Calculated properties

Calculations on Li3BN2 in P42/mnm with DFT-PBE yield a volume of 9.4 Å³ per atom. Measurements on it find a volume of 9.45 Å³/atom (diffraction).

Calculations on Pd2ZrIn in Fm-3m with DFT-r2SCAN yield a volume of 17.8 Å³ per atom.

With r²SCAN+rVV10, we obtain for Na3TaSe4 in Pmn21 a volume of 29.5 Å³ per atom.

With DFT-r2SCAN, we obtain for SrLu2HfO6 in R3 a volume of 13.9 Å³ per atom.

Calculations on LaYNi2C4 in Amm2 with DFT-r2SCAN yield a volume of 13.0 Å³ per atom.

With DFT-r2SCAN, we obtain for Rh2HfGa in Fm-3m a volume of 15.3 Å³ per atom.

With DFT-r2SCAN, we obtain for TiPd2 in Immm a volume of 15.2 Å³ per atom.

With r²SCAN+rVV10, we obtain for cobalt oxyfluoride in Pca21 a volume of 10.1 Å³ per atom.

With DFT-r2SCAN, we obtain for NaLiF2 in R-3m a volume of 10.0 Å³ per atom.

Calculations on LiHgInPb in Pmm2 with DFT-r2SCAN yield a volume of 24.6 Å³ per atom.

With HSE06+D3, we obtain for potassium tetrachloropalladate(II) in P4/mmm a volume of 27.7 Å³ per atom. In the lab, it shows a volume of 28.77 Å³/atom (diffraction).

Calculations on niobium pentabromide in P-1 with r²SCAN+D4 yield a volume of 31.8 Å³ per atom. In the lab, it shows a volume of 30.28 Å³/atom (215 K, diffraction).

Calculations on Hf2NS2 in P-3m1 with r²SCAN+rVV10 yield a volume of 17.3 Å³ per atom.

Calculations on Ba2(BO3)(NO3) in Pmn21 with DFT-r2SCAN yield a volume of 15.6 Å³ per atom.

With DFT-r2SCAN, we obtain for NaBa11Nd6Zn36 in Imm2 a volume of 24.9 Å³ per atom.

With r²SCAN+rVV10, we obtain for Bi2Sn2Ge5Te10 in R3m a volume of 29.6 Å³ per atom.